First-principles data

compound; space group; experimental value; theory; average volume per atom [A^3/atom]
SrCa₂SiO₅; #140; -; PBEsol; 13
Ru2O2F5; P-1; -; r²SCAN; 14
BiAu₄Sb₄P₇F₄₈; #1; -; HSE06+D3; 16
Ga4SbAs3; I-42m; -; r²SCAN+rVV10; 24
Ni3Ga2GeSi3; P3m1; -; r²SCAN; 14
LiYGeS₃; #11; -; r²SCAN+rVV10; 23
Ti₈Mo₉Al₄₇; #47; -; r²SCAN; 15
Ni₂₆Rh₂Pd₆Pt₄₃Zn; #143; -; r²SCAN; 14
Nb₂PSe₂; #166; -; r²SCAN; 20
Nd₆GeV₅O₂₄; #44; -; r²SCAN; 15
Ti2GeO6; I41/amd; -; HSEsol; 11
Mg₂CdTe₃; #131; -; r²SCAN+rVV10; 42
Cs₂BaSrBr₆; #14; -; r²SCAN; 43
K₂Au₃Te₃; #43; -; r²SCAN; 33
NiCd4; Im-3m; -; r²SCAN; 22
neodymium iridate; #4; -; r²SCAN; 13
CaMg2P2; P-3m1; -; HSE06; 22
Li₁₇Si₁₂; #217; -; r²SCAN; 15
Ba₄AcIn₂SnO₁₀; #123; -; r²SCAN; 17
K₄BaY₆S₁₂; #12; -; r²SCAN+rVV10; 27
W3TeSe5; Cmc21; -; r²SCAN+rVV10; 22
Ir₇Al₆Si₈; #229; -; r²SCAN; 15
Ti28Al8C21; P-3; -; LDA; 12
ordered Ge₀.₇₅Si₀.₂₅; #122; -; HSE06; 22
NaCuMgTe₂; #156; -; HSEsol; 27
Y₅O₄; #194; -; r²SCAN; 21
CuNiTe2; P-3m1; -; r²SCAN; 19
Be₂Sn₂AsP₃; #5; -; r²SCAN; 20
Hf₄ReOs₃; #229; -; r²SCAN; 17
HoNi₆Pt₂₄Pb; #221; -; r²SCAN; 15
strontium sulphate; #63; SrSO4 (Pnma): volume = 12.79 Å³/atom (diffraction); r²SCAN; 15
Li2ZnSiC2; I-42d; -; r²SCAN; 9